formula, space group, case, theory, remark, result, measured
orthorhombic Cr4SiB4, Immm, -, r²SCAN, -, largest atomic moment 0.69 μB; magnetisation 0.00 T; size of the spin polarisation at Fermi level 0.00 %; lead of parallel spins over the best other order -9 meV per magnetic atom, -
orthorhombic AgInGaAsS2 (001) surface, Imm2, -, r²SCAN, may be polar, surface energy 1.03 J/m2, -
Ti3Sn, Cmcm, -, r²SCAN, -, shear modulus 53 GPa; Young's modulus 137 GPa, -
orthorhombic Pt2TiO6, Pbcn, -, r2SCAN+U, -, bulk modulus 239 GPa, -
rhombohedral AuRhO2, R-3m, -, "r2SCAN with the gap of HSE06, with independent particles", -, film's extinction coefficient k at 248 nm 1.90; film's refractive index n at 248 nm 2.91, -
hexagonal Zr5Al2B8, P-6m2, -, r²SCAN, -, net moment 0.00 μB/atom, -
alpha-GeSe, Pnma, temperature: 300, Boltzmann equation in r2SCAN+rVV10, -, "mean lattice thermal conductivity at 300 K by the Boltzmann equation in r2SCAN 4.68 W/(m K); lattice thermal conductivity in its worst direction at 300 K by the Boltzmann equation in r2SCAN 1.40 W/(m K); ratio of the best direction's lattice thermal conductivity to the worst's at 300 K by the Boltzmann equation in r2SCAN 6.40; mean width of the phonons, as a share of their frequency, at 300 K by the Boltzmann equation in r2SCAN 1.00 %; share of the lattice thermal conductivity that is tunnelling between modes at 300 K by the Boltzmann equation in r2SCAN 3.00 %", "thermal conductivity = 1.57 W/(m K) (polycrystal, 94% dense, 300 K, laser flash)"
tetragonal SrZnSbAs, I4/mmm, -, r2SCAN+rVV10, -, density 5.84 g/cm³; energy above competing phases 33 meV/atom; cohesive energy 3.15 eV/atom; states at Fermi level 0.10 per eV per atom, -
PtBe4Al, F-43m, (111) surface, r²SCAN, -, surface energy 1.51 J/m2, -
hexagonal Co3Ge, P63/mmc, -, r²SCAN, -, energy of formation 0.07 eV/atom, -
cubic LiAg3, Pm-3m, -, r²SCAN, -, bulk modulus 76 GPa, -
ScNbTe3, R3m, -, PBEsol, -, shear modulus 16 GPa; Young's modulus 40 GPa, -
monoclinic InSiAsO6, P2/m, -, HSE06, -, energy of formation -1.91 eV/atom, -
NaBeB4, Cmcm, -, r²SCAN, -, width of the hyperbolic range of photon energy 1.27 eV; chroma C* 18; lightness L* 76; redness a* 0.00; yellowness b* 18; least plasma energy over polarisations 1.88 eV, -
Cd2GaSbS2, Cmc21, (110) surface, r2SCAN+rVV10, -, surface energy 0.52 J/m2, -
ScMn2Pd9, P4/mmm, -, r²SCAN, -, largest atomic moment 4.18 μB; magnetisation 0.00 T; size of the spin polarisation at Fermi level 0.00 %; lead of parallel spins over the best other order -9 meV per magnetic atom, -
cubic Cs2TlPbF6, Fm-3m, -, r2SCAN+rVV10, -, density 6.16 g/cm³; energy above competing phases 74 meV/atom; cohesive energy 3.77 eV/atom; states at Fermi level 0.26 per eV per atom, -
rhombohedral LiPt2, R-3m, -, rev-vdW-DF2, -, energy of formation -0.36 eV/atom, -
trigonal LaAlN2, P3121, -, "r2SCAN, for one domain at 0 K", -, size of the longitudinal piezoelectric coefficient d along c 0.0 pC/N, -
rhombohedral ZnAlAsSe, R3m, -, "HSE06 with spin-orbit coupling where it matters, at 300 K", -, density-of-states mass of the electrons in HSE06 0.15 mₑ, -
orthorhombic HoScNi, Pnma, -, r²SCAN, -, Fermi velocity 2.27 10⁵ m/s, -
rhombohedral ZnBe4Te4Se, R3m, -, HSE06, -, calculated band gap 2.57 eV, -
rhombohedral Sb3Te2 (01-12) surface, R-3m, -, r2SCAN+rVV10, -, work function 4.29 eV, -
trigonal Sc4In2O9, P-3c1, -, r²SCAN, -, electronic permittivity by r2SCAN 4.33, -